Simulation summary

When SrCaSi (strontium calcium silicide) [No. 62] is calculated with DFT (r2SCAN), the volume per atom is 30 A^3/atom. As measured, it has a volume of 30.63 Å³/atom (diffraction).
We ran DFT (r2SCAN) on the Y-Mg-Ni compound Y₁₁Mg₉Ni₄ [No. 65] and found that its Y-4d N(EF) per eV per Y atom is 1.32 and its Ni-3d N(EF) per eV per Ni atom is 0.28.
When La4Sb2N2S [C2/m] is calculated with r2SCAN+rVV10, the 400–700 nm absorption cross section per volume of a sphere in water in the small-particle limit is 5.9 μm²/μm³ and the 700–1350 nm absorption cross section per volume of a sphere in water in the small-particle limit is 1.8 μm²/μm³.
When CaCuGe3 [P2/m] is calculated with DFT (r2SCAN), the unscreened intraband plasma energy is 3.93 eV, the smallest principal Drude plasma energy ħω_p is 2.19 eV, the lowest bulk plasmon energy is 15.11 eV, the solar absorptance of an opaque sample is 43 %, the fraction of daylight transmitted by a 10-nm-thick film is 23 % and the width of the photon-energy range with hyperbolic dispersion is 0.00 eV.
When TiTa₃Ge₂C₂ [No. 156] is calculated with DFT (r2SCAN) (remark: metallic, and in good metals electrons carry most of the heat), the ratio of bulk modulus to shear modulus is 2.30, the longitudinal wave velocity is 5.36 km/s, the transverse elastic wave velocity vt is 2.81 km/s, the average speed of sound is 3.15 km/s, the Debye temperature (ΘD) is 389 K and the minimum lattice thermal conductivity κ_min is 1.1 W/m·K.
When Ag₃GeS₄ [No. 121] is calculated with DFT (r2SCAN), the Ge-site Vzz is 0.06 ×10²¹ V/m², the asymmetry parameter η of the Ge EFG tensor is 0.00, the absolute value of the nuclear quadrupole coupling constant of germanium is 0.308 MHz, the highest zero-field quadrupole resonance frequency of the Ge nuclei is 0.051 MHz, the S-site Vzz is 11.8 ×10²¹ V/m² and the asymmetry parameter η of the S EFG tensor is 0.04.
We ran DFT (r2SCAN) on Pt₅GeSb [No. 123] and found that its avg. Im ε_inter for λ from 800 to 2500 nm is 29.
When HfAgB (hafnium silver boride) [No. 63] is calculated with DFT (r2SCAN), the CIELAB lightness is 73, the a* value is 4, the CIE b* is 3 and the metric chroma C*ab is 5.
When La2Pd3CuSn4 [P-4m2] is calculated with DFT (r2SCAN), the Re εr at 633 nm wavelength is -4.1 and the imaginary part of the dielectric constant at a wavelength of 633 nm is 15.
When Ta₂PtSe₂S₄ [No. 12] is calculated with r2SCAN+rVV10, the elastic constant C46 is -3.5 GPa.
When the Y-Zr-Ni compound Y₂Zr₃Ni₂ [No. 12] is calculated with DFT (r2SCAN), the Y-4d N(EF) per eV per Y atom is 1.03, the Zr-4d N(EF) per eV per Zr atom is 1.14 and the Ni-3d N(EF) per eV per Ni atom is 0.40.
When the Mg-Zn compound Mg₂Zn [No. 140] is calculated with DFT (r2SCAN), the absolute value of the nuclear quadrupole coupling constant of zinc is 4.95 MHz and the highest zero-field quadrupole resonance frequency of the Zn nuclei is 1.48 MHz.